DFT results

- Ag2 Na1 Rb1 Te2 [P-3m1]: DFT-PBEsol ΔH_f -0.56 eV per atom
- Al1 La1 S1 Se1 [Pm]: DFT-PBEsol ΔH_f -1.44 eV per atom
- RhIn2 [Fm-3m]: DFT-HSE06 (remark: doubtful: it includes the strain energy of another functional's geometry) ΔH_f -0.45 eV per atom
- Ni1 Se1 Y1 [Amm2]: optPBE-vdW ΔH_f -1.06 eV per atom
- Cu1 Mg1 O4 Zn2 [Pmm2]: rVV10 ΔH_f -1.50 eV per atom
- As4 Cd2 Ge1 Si1 [I-4]: DFT (LDA) (remark: doubtful: it includes the strain energy of another functional's geometry) ΔH_f -0.06 eV per atom
- Au1 In4 Ni3 [Im-3m]: RPA@r²SCAN ΔH_f -0.08 eV per atom
- La1 P1 S1 Sr1 [R3m]: RPA@r²SCAN ΔH_f -2.04 eV per atom
- Mo1 V1 [Fd-3m]: SCAN (remark: doubtful: it includes the strain energy of another functional's geometry) ΔH_f -0.11 eV per atom
- As1 Pt1 Sr1 [P63/mmc]: DFT-r2SCAN ΔH_f -1.16 eV per atom
- Au2 P2 S3 Se1 [Cm]: HSE06+D3(BJ) (remark: doubtful: it includes the strain energy of another functional's geometry) ΔH_f -0.11 eV per atom
- As1 Sb1 Sr3 [Pmmn]: TPSS (remark: doubtful: it includes the strain energy of another functional's geometry) ΔH_f -1.16 eV per atom
- Al1 Ba1 O6 Sr1 W1 [F-43m]: DFT-r2SCAN ΔH_f -2.94 eV per atom
- B6 Sc2 W1 [P6/mmm]: TM ΔH_f -0.84 eV per atom
- LiInSeS [I212121]: SevenNet-l3i5 (machine-learned potential) ΔH_f -0.91 eV per atom
- Cd4 Hg1 Se1 Te4 [R3m]: DFT-r2SCAN ΔH_f -0.52 eV per atom
- Mg3 S2 Se1 Te1 Zn1 [Pmm2]: DFT-r2SCAN ΔH_f -1.25 eV per atom
- Ag1 Ti2 [I4/mmm]: DFT-HSE06 ΔH_f -0.05 eV per atom; vs lab value: formation enthalpy = -6.901 kJ/mol (powder, direct synthesis calorimetry)
- Ir1 Rb1 S2 [P-3m1]: r²SCAN+SOC ΔH_f -0.85 eV per atom
- Al1 C2 Ta2 Ti1 [P63/mmc]: PET-MAD-S 1.6 (machine-learned potential) ΔH_f -0.79 eV per atom
- Ag1 Pt1 Sc1 Zn1 [F-43m]: DFT-r2SCAN ΔH_f -0.65 eV per atom
- Cu3 La1 [R-3m]: GAM ΔH_f 0.04 eV per atom
- Ag2 Be1 Se1 Sn1 Te3 [P1]: MACE-MPA-0 (machine-learned potential) ΔH_f -0.26 eV per atom
- NaAgC2 [P4/mmm]: DFT-r2SCAN ΔH_f 0.30 eV per atom
- Li2SiSe3 [Cc]: PET-OMat-S (machine-learned potential) ΔH_f -0.88 eV per atom
- Ag2 Cs1 Rb1 Se2 [P4mm]: OFR2 ΔH_f -0.70 eV per atom
- Ge4 Pb1 Si3 [R3m]: DFT-PBEsol ΔH_f 0.15 eV per atom
- Ti3ZnC2 MAX phase: DFT-PBEsol ΔH_f -0.73 eV per atom
- Sn2WMoSe8 [P3m1]: r²SCAN+SOC (remark: doubtful: it includes the strain energy of another functional's geometry) ΔH_f -0.29 eV per atom
- CdLaAuGa [F-43m]: DFT-PBEsol ΔH_f -0.55 eV per atom
- Ba2 C2 Te1 [C2/m]: DFT-HSE06 ΔH_f -0.82 eV per atom
- Ge2 Ir1 Pd1 [Pmc21]: SevenNet-l3i5 (machine-learned potential) ΔH_f -0.40 eV per atom